Simulation summary

Calculations on PbMgCdCl6 [No. 163] with r2SCAN yield a bandgap (r2SCAN, SOC not included) of 4.25 eV. Calculations on Mg6Sn2Ge [No. 71] with r2SCAN yield a bandgap (r2SCAN, SOC not included) of 0.32 eV. With r2SCAN, we obtain for C6H10N8O5 [No. 2] a bandgap (r2SCAN, SOC not included) of 3.55 eV. With r2SCAN, we obtain for Ba2Sn(OH)8 [No. 14] a bandgap (r2SCAN, SOC not included) of 4.51 eV. Calculations on vaterite CaCO3 [No. 15] with r2SCAN yield a bandgap (r2SCAN, SOC not included) of 5.80 eV. Calculations on K5Mo4O14F [No. 15] with r2SCAN yield a bandgap (r2SCAN, SOC not included) of 4.18 eV. With r2SCAN, we obtain for CuSc5Se8 [No. 216] a bandgap (r2SCAN, SOC not included) of 1.12 eV. Calculations on KCd4P3 [No. 166] with r2SCAN yield a bandgap (r2SCAN, SOC not included) of 0.34 eV. Calculations on CsGaBP2O8(OH) [No. 14] with r2SCAN yield a bandgap (r2SCAN, SOC not included) of 5.71 eV. With r2SCAN, we obtain for Na3GaP2 [No. 72] a bandgap (r2SCAN, SOC not included) of 1.47 eV. In experiments on Al2Se3 (α), the band gap is 3.1 eV. With r2SCAN, we obtain for Al2Se3 [No. 44] a bandgap (r2SCAN, SOC not included) of 1.95 eV. Calculations on C34H44 [No. 2] with r2SCAN yield a bandgap (r2SCAN, SOC not included) of 1.58 eV. Calculations on MgAl2O4 [No. 160] with r2SCAN yield a bandgap (r2SCAN, SOC not included) of 5.37 eV. Calculations on PbZrO4 [I41md] with r2SCAN yield a bandgap (r2SCAN, SOC not included) of 1.31 eV. With r2SCAN, we obtain for ZnHfO3 [R-3c] a bandgap (r2SCAN, SOC not included) of 4.12 eV. With r2SCAN, we obtain for GeAsP [No. 1] a bandgap (r2SCAN, SOC not included) of 1.03 eV. Calculations on C6H7N2NaO6 [No. 2] with r2SCAN yield a bandgap (r2SCAN, SOC not included) of 3.11 eV. Calculations on Zn4In2O7 [No. 194] with r2SCAN yield a bandgap (r2SCAN, SOC not included) of 1.13 eV. Calculations on K3OBr [No. 127] with r2SCAN yield a bandgap (r2SCAN, SOC not included) of 1.43 eV. With r2SCAN, we obtain for RbTl2InCl6 [R-3] a bandgap (r2SCAN, SOC not included) of 4.17 eV. With r2SCAN, we obtain for Ag2MgGeS4 [Pmn21] a bandgap (r2SCAN, SOC not included) of 1.53 eV. With r2SCAN, we obtain for Cd4PoSe3 [No. 25] a bandgap (r2SCAN, SOC not included) of 0.28 eV. Measurements on Lu3Ga5O12 (Ia-3d) find an optical gap of 5.53 eV (295 K, absorption onset). With r2SCAN, we obtain for Lu3Ga5O12 [No. 230] a bandgap (r2SCAN, SOC not included) of 4.05 eV. With r2SCAN, we obtain for Sr3Pd2O6 [No. 15] a bandgap (r2SCAN, SOC not included) of 1.80 eV.